First-principles data

DFT-PBEsol predicts that an atomically thin sheet of ordered BiBr0.5I0.5Cl2 (biaxially strained in plane by +1.5%) has a hole effective mass (harmonic mean over directions) of 3.024 m0, a total energy per atom referenced to zero strain of 0.979 meV atom⁻¹ and a mean in-plane stress (σ_xx + σ_yy)/2 (negative in compression) of 0.241 N/m.
HSE06@PBE gives GeSi3 (Cm) (-1.5% uniaxial strain along [100]) a calculated band-gap energy of 0.93 eV.
r2SCAN0 predicts that monoclinic yttrium hafnium titanium oxide (Y2HfTiO7) (Cm, #8) (under an applied pressure of 2.5 GPa) has a calculated E_g^dir of 5.452 eV.
DFT (LDA) predicts that HfZrS4 (P-4m2) has a lowest ω_opt(Γ) (< 0 if imaginary) of -58.52 1/cm.
PET-MAD-S 1.6+D3(BJ) (machine-learned potential) gives rhombohedral Sb2Se2Te (R-3m, #166) a lowest ω_opt(Γ) (< 0 if imaginary) of 59.44 1/cm.
DFT-PBEsol gives an atomically thin sheet of cadmium manganese chloride (CdMnCl4) (uniaxial ΔL/L_0 = +1% along the in-plane direction orthogonal to a shortest lattice vector) (remark: doubtful) a hole effective mass (harmonic mean over directions) of 1.378 m0.
Measurements on Rb2Se (Fm-3m) at ambient pressure find a volume of 42.97 Å³/atom (diffraction). CHGNet 0.3.0 (machine-learned potential) gives antifluorite dirubidium selenide (under an applied pressure of 1 GPa) an average volume per atom of 41.9 Å³/atom.
DFT-PBE predicts that orthorhombic copper nickel oxide (CuNi2O3) (Cmmm, #65) has an average volume per atom of 9.4 Å³/atom.
Measurements on unstrained GaN (wurtzite, P63mc) find an electron mass of 0.2 m_e. DFT-r2SCAN predicts that hexagonal gallium(III) nitride ((0001) in-plane biaxial strain of +2%, no out-of-plane cell relaxation) has an electron band mass of 0.17 m0.
PBE+D3(BJ) gives trigonal ordered MoS0.5SeTe0.5 (P3m1, #156) ((0001) plane strained biaxially by +1.5%) a (0001) out-of-plane strain of -0.589 %.
WC gives tetragonal strontium magnesium tungstate (P4/mbm, #127) (remark: doubtful: it includes the strain energy of another functional's geometry) a relative energy vs. I4/m ordering of 182.2 meV atom⁻¹.
revPBE gives cubic scandium indium oxide (ScInO3) (Pm-3m, #221) an incompressibility of 118 GPa.